First-principles data

Al4PAs3 (Pm); r²SCAN; atomic volume 22.3 Å^3/atom
NaBiSn2O6 (R3), In_Sn defect (site 2 of 2), site fraction 1/6; GGA-PBEsol; substitutional energy 1.47 eV
Cs3RbBr2I2 (R-3m); PET-MAD-S 1.6 (machine-learned potential); second-order elastic constant C44 9.06 GPa
InGaN2(11-20) slab (P3m1), 5.0 Å slab; HSE06@PBE; theoretical band-gap energy 1.66 eV; vs observed: In0.5Ga0.5N (alloy, wurtzite, P63mc): band gap = 1.75 eV (film, 295 K, optical absorption)